LiNiAs [R-3m] was studied in r2SCAN meta-GGA, where its formation energy per atom equals -0.5 eV atom⁻¹.
cubic CdO2 [Pa-3] was studied in HSE06 hybrid DFT, where its calculated lowest direct bandgap equals 3.09 eV, its mass density equals 6.38 g/cm³ and its energy above the convex hull of competing phases equals 177 meV per atom.
ordered Mg3.5Hg0.5Ta2O9 [P3] was studied in r2SCAN+rVV10, where its mean atomic volume equals 11 Å³/atom.
Within GW (G0W0@r2SCAN), NaInO2 [Fd-3m] (start: r²SCAN) is found to have a calculated Eg of 4.2 eV. Measurements on NaInO2 (rhombohedral delafossite, R-3m) find a band gap of 3.9 eV (powder, diffuse reflectance spectroscopy).
RbNa2CuO2 [I4/mmm] was studied in DD-r2SCANH with spin-orbit coupling, where its calculated Eg equals 4.9 eV.
Within r2SCAN meta-GGA, LiAcTi2O6 [R3] is found to have a calculated Eg of 3.0 eV.
InF [Cmcm] was studied in r2SCAN+rVV10, where its magnetic moment per atom equals 0.0 μB per atom.
Within r2SCAN meta-GGA, MoFeGa6 [Pmn21] is found to have a formation energy per atom of -0.1 eV atom⁻¹.
Within r2SCAN meta-GGA, TiTaCu3As4 [P-43m] is found to have a mass density of 6.59 g/cm³, an energy above the convex hull of competing phases of 249 meV per atom, a crystal binding energy relative to isolated atoms of 4.15 eV atom⁻¹ and a DOS at EF of 0.12 per eV per atom.
Within r2SCAN meta-GGA, α-SnSe is found to have a highest hole effective mass in any crystal direction of 0.71 m_e, an energy separation between the highest and second-highest valence bands at the VBM k-point of 0.41 eV, a smallest splitting between the lowest and next conduction bands near the conduction band minimum of 0.58 eV, a minimum energy spacing between the highest and second-highest valence bands near the band edge of 0.06 eV and a mean in-plane me* (r²SCAN) of 0.17 m_e. In experiments on it, the hole mass is 0.15 m_e (orthorhombic, density-of-states).
Within r2SCAN+rVV10, Zr3Al2C4 [R-3m] is found to have a mean atomic volume of 12 Å³/atom.
Within r2SCAN meta-GGA, NaCaP [Amm2] is found to have an electron Fröhlich coupling constant α of 1.06, a Fröhlich polaron binding energy for electrons of 34.8 meV, a Fröhlich hole–LO-phonon coupling constant α of 1.95, an Eb of the large hole polaron of 64.7 meV, a mean LO-phonon energy ELO of 32 meV and a high-frequency relative permittivity used in polaron modelling of 6.67.
Within r2SCAN+rVV10, K2Ag2BH4 [R3m] is found to have a mass density of 3.26 g/cm³, an energy above the convex hull of competing phases of 77 meV per atom, a crystal binding energy relative to isolated atoms of 2.88 eV atom⁻¹ and a DOS at EF of 0.06 per eV per atom.
Within r2SCAN meta-GGA, CoNiCuGa3 [P2/m] is found to have a mean atomic volume of 14 Å³/atom.
Within HSE06 hybrid DFT, BaAg2S2 [P-3m1] is found to have a calculated lowest direct bandgap of 1.97 eV.
Within HSE06 hybrid DFT, rutile MgF2 [P42/mnm] is found to have a calculated Eg of 9.5 eV. As measured, it has a band gap of 12.0 eV.
La7Lu [Fm-3m] was studied in r2SCAN meta-GGA, where its mass density equals 6.64 g/cm³, its crystal binding energy relative to isolated atoms equals 3.96 eV atom⁻¹ and its DOS at EF equals 1.48 per eV per atom.
Within r2SCAN+D4, W2MoTe2Se4 [Amm2] is found to have a conduction-band density of states effective mass of 2.96 m_e, a smallest splitting between the lowest and next conduction bands near the conduction band minimum of 0.25 eV, a smallest principal value of the conduction-band effective mass tensor of 0.78 m_e, an electron effective mass in the heaviest direction of 1.89 m_e, a CB to CB+1 separation ΔE at the CBM k-point of 0.48 eV and a valence-band DOS effective mass of 1.82 m_e.
Zr(HPO3)2 [P-3m1] was studied in r2SCAN meta-GGA, where its magnetic moment per atom equals 0.0 μB per atom.
Within PBEsol, harmonic, Cs2PdI6 [I4/mmm] (element: Cs) is found to have a lowest optical phonon frequency at Γ (PBEsol, negative if imaginary) of 16 cm-1, a GGA-PBEsol frequency of the top Gamma-point phonon excluding the LO shift of 212 cm-1, a lowest phonon frequency at cell-doubling q-points (PBEsol, negative if imaginary) of -7 cm-1, a PBEsol frequency of the most unstable phonon mode (negative, or 0 if no mode is unstable) of -7 cm-1 and a maximum phonon frequency (PBEsol) of 213 cm-1.
ordered GaI0.5Br0.5 [Cm] was studied in r2SCAN+D4, where its formation energy per atom equals -0.5 eV atom⁻¹.
NaCaSb [P63/mmc] was studied in r2SCAN+rVV10, where its magnetic moment per atom equals 0.0 μB per atom.
Within r2SCAN+rVV10, LuCrSe3 [R3c] is found to have an electron effective mass m* of 0.86 m_e.
Within PBEsol, from the optical spectrum, SrCdTl2 [P4/mmm] (wavelength: 532, thickness: 10) is found to have a free-carrier plasma frequency ωp of 6.90 eV.
CaPd3 [Pm-3m] was studied in isotropic Eliashberg theory in PBEsol, where its Tc (isotropic Migdal–Eliashberg) equals 0.0 K.
Within HSE06+D3, NaZnF3 [Pnma] is found to have a mean atomic volume of 11 Å³/atom. When NaZnF3 (Pnma) is measured, the volume is 11.72 Å³/atom (293 K, diffraction).
Within r2SCAN meta-GGA, MgPdH [P213] is found to have a mean atomic volume of 12 Å³/atom.
3R-GaSe was studied in r2SCAN meta-GGA, where its highest hole effective mass in any crystal direction equals 2.35 m_e, its valence-band DOS effective mass equals 1.18 m_e, its energy separation between the highest and second-highest valence bands at the VBM k-point equals 1.14 eV and its minimum energy spacing between the highest and second-highest valence bands near the band edge equals 1.06 eV. In the lab, GaSe (phase not stated) shows a hole mass of 0.5 m_e (density-of-states, approximate value, p-type, Hall constant).
HfO [P-62m] was studied in PET-OMAD, where its temperature derivative of pressure at constant volume and 300 K from a machine-learned interatomic potential equals 5.15 MPa/K.
Ba3SnN [P63/mmc] was studied in r2SCAN meta-GGA, where its formation energy per atom equals -0.7 eV atom⁻¹.
Rb3(CO3)F [R-3c] was studied in r2SCAN meta-GGA, where its static dielectric constant equals 7.
Within optB86b-vdW, Li2H [P-3m1] is found to have a magnetic moment per atom of 0.0 μB per atom.